{"compound": "Fe₂RbSe₂", "space_group": "#139", "method": "r²SCAN", "density of states within about 0.4 eV of the Fermi level [states/eV per atom]": 0.626, "spin polarisation near the Fermi level [%]": -45.66, "largest spin moment on one atom [μB]": 3.092}
{"compound": "AlN", "method": "GGA-PBEsol", "shear modulus (Hill average) [GPa]": 119.8, "Young's modulus (Hill average) [GPa]": 300.1, "elastic constant C11 [GPa]": 381.4, "elastic constant C12 [GPa]": 137.7, "elastic constant C13 [GPa]": 107.4, "elastic constant C33 [GPa]": 355.6, "experiment": "shear modulus = 135 GPa (isotropic average of measured elastic constants), Young's modulus = 340 GPa (ceramic, 98% AlN), C11 = 410 GPa, C12 = 140 GPa (wurtzite, 300 K), C13 = 100 GPa (wurtzite, 300 K), C33 = 395 GPa (wurtzite)"}
{"compound": "FeCo4", "space_group": "I4/m", "method": "r²SCAN", "remark": "doubtful: it includes the strain energy of another functional's geometry", "formation energy [eV/atom]": -0.02}
{"compound": "Y₄AgAuMg₂", "space_group": "#123", "system": "1/1 superlattice", "method": "LAK", "remark": "doubtful: it includes the strain energy of another functional's geometry", "formation energy [eV/atom]": -0.28}
{"compound": "YLu", "space_group": "P-6m2", "system": "1 + 1 superlattice", "method": "WC", "density of states within about 0.4 eV of the Fermi level [states/eV per atom]": 1.641}
{"compound": "Ge₄SSe₃", "space_group": "#6", "method": "rVV10", "calculated band gap [eV]": 0.92, "experiment": "GeS0.25Se0.75 (alloy, Pnma): band gap = 1.27 eV (nanostructure, diffuse reflectance)"}
{"compound": "FeCo₄Pd₃", "space_group": "#139", "method": "GGA-PBEsol", "spin polarisation near the Fermi level [%]": -63.64}
{"compound": "LaRu₂AsSi", "space_group": "#107", "method": "vdW-DF3-opt1", "calculated band gap [eV]": 0.00}